Formula & Symmetry & System & Functional & Remark & Result & measured \\
\hline
ZnSc$_2$GeO$_6$ & No. 87 & - & PBEsol & - & orientationally averaged effective hole mass (harmonic average) 0.959 mₑ & - \\
ordered CoGe$_{0.5}$Si$_{0.5}$ & No. 31 & - & PBEsol & - & density 7.586 g/cc; mean nearest-neighbor separation 2.285 Å; cell length a 2.961 Å; unit cell dimension b 5.395 Å; c-axis length 5.990 Å; average of the 10 shortest interatomic distances from the Co site 2.516 Å & - \\
ordered Cs$_{0.5}$Rb$_{0.5}$InCl$_3$ & No. 216 & - & r2SCAN & - & mean atomic volume 33.0 Å^3/atom & - \\
ordered InSb$_{0.4}$As$_{0.6}$ & No. 5 & - & LDA & - & mean atomic volume 30.0 Å^3/atom & - \\
YSc2InN4 & Cmme & - & PBE & - & calculated VBM–CBM gap 0.73 eV & - \\
rock-salt EuS & No. 225 & uniaxial strain ∥ [111]: +1.6% & PET-OMat-S (machine-learned potential) & - & strain energy per atom 1.368 meV/atom; uniaxial stress σ (positive in tension) 1.109 GPa & - \\
YHg & Pm-3m & - & PBEsol & - & K$_0$ 74 GPa & - \\
Ti3WGe3Si5 & P2 & - & r2SCAN+rVV10 & doubtful: it includes the strain energy of another functional's geometry & formation energy per atom -0.38 eV per atom & - \\
VCuBr$_2$F & No. 10 & P = 10 GPa & LAK & - & maximum spin magnetic moment on a single atom 2.619 Bohr magnetons & - \\
AgCuAl$_3$ & No. 8 & uniaxial strain ∥ [100]: +0.8% & LDA & - & density of electronic states g(E) within roughly 0.2 eV on either side of the Fermi level 0.310 states/eV per atom; strain energy per atom 0.330 meV/atom; uniaxial stress σ (positive in tension) 0.881 GPa & - \\
Mo$_3$SnS$_8$ & No. 187 & - & PBE+D3(BJ) & - & K$_0$ 56 GPa & - \\
gamma-Si3N4 & Fd-3m & - & SevenNet-0 (machine-learned potential) & - & mean atomic volume 8.4 Å^3/atom & Si3N4 (P63/m): volume 10.39 Å³/atom (150 K, diffraction) \\
GaInO3 & Cm & - & PBEsol & - & conduction-band effective mass 0.18 mₑ & - \\
33R-SiC & R3m & +1.5% uniaxial strain along [11-20] & r2SCAN & - & strain energy per atom 3.477 meV/atom; uniaxial stress σ (positive in tension) 7.209 GPa & - \\
CoNiGeSi & No. 99 & (100) in-plane biaxial strain of -3% & RPBE & - & density of electronic states g(E) within roughly 0.2 eV on either side of the Fermi level 0.512 states/eV per atom; average v$_F$ 3.264 10⁵ m/s & - \\
ordered In$_{0.75}$Ga$_{0.25}$Sb$_{0.5}$P$_{0.5}$ & No. 35 & P = 4 GPa & PBEsol & without LO-TO splitting & highest Γ-point phonon frequency 323 cm-1 & - \\